First-principles data

- Al2 B6 Zn1 (space group P6/mmm), ordered, space group P6/mmm, 42% unlike pairs: PBEsol formation energy 0.03 eV/atom
- In1 S2 Sc1 (space group P63/mmc), +1% biaxial strain in (10-10), no Poisson relaxation: PBEsol hole mass (harmonic mean over directions) 0.264 m_e, energy relative to the unstrained cell 1.463 meV/atom, mean in-plane stress, positive in tension 1.321 GPa
- Fe4 Ge4 Hf2 Nb1 (space group Immm), ferromagnetically ordered: BEEF-vdW density of states within about 0.4 eV of the Fermi level 0.798 states/eV per atom, spin polarisation near the Fermi level -38.00 %, largest spin moment on one atom 1.683 μB
- Au1 Nb1 (space group P4/mmm), (001)-plane biaxial strain: +2%: v2-sregTM theoretical band gap 0.00 eV
- F8 Ga2 Ti1 (space group C2/m): evGW@r2SCAN theoretical smallest direct gap 6.894 eV
- Ca1 Ge1 Mg1 (space group P-62m), +1.6% uniaxial strain parallel to [0001]: SOGGA11 onset of strong absorption (10 per μm) 1.493 eV, reflectance at 589 nm 57.70 %, refractive index at 589 nm 4.573, extinction coefficient at 589 nm 3.490, refractive index at 193 nm 0.815, extinction coefficient at 193 nm 1.704
- Ge6 Se8 Sn1 (space group R-3), applied [1-100]–[0001] shear of +2.4%: LAK electron effective mass 0.63 m_e
- Cl5 Cs2 Tl1 (space group I4mm): PBEsol (remark: without LO-TO splitting) highest zone-center phonon 274 cm-1
- NiV2MoO6 (space group R3): MACE-MPA-0 (machine-learned potential) (remark: not the ground state; doubtful: it relaxed to a cell whose proportions differ from the given one's by over 8%) shear modulus (Hill average) 52.22 GPa, Young's modulus (Hill average) 141.8 GPa, elastic constant C11 235.7 GPa, elastic constant C12 149.2 GPa, elastic constant C13 127.0 GPa, elastic constant C33 222.7 GPa
- I6 K2 Ta1 (space group Fm-3m): MACE-MPA-0 (machine-learned potential) bulk modulus 11 GPa
- O1 V2 (space group P-3m1): PBEsol (remark: doubtful: the cell is unstable against strain in DFT) elastic constant C11 328.5 GPa, elastic constant C12 218.3 GPa, elastic constant C13 176.4 GPa, elastic constant C33 464.4 GPa, elastic constant C44 -279.1 GPa
- Au1 Cl3 (space group P21/c): rev-vdW-DF2 volume 25.9 Å³/atom [experiment: volume = 26.81 Å³/atom (diffraction)]
- Ba3 Se1 Si1 (space group Imma): HSE06 theoretical smallest direct gap 0.671 eV, hole mass (harmonic mean over directions) 1.240 m_e
- Ag2 Ge1 Mg1 S2 Se2 (space group Fmm2): PBEsol (remark: doubtful) hole mass (harmonic mean over directions) 0.201 m_e
- C4 Ta1 Ti2 V3 (space group P-3m1), at a pressure of 12 GPa: PBEsol theoretical band gap 0.00 eV
- YGa3 (space group I4/mmm): r2SCAN formation energy -0.51 eV/atom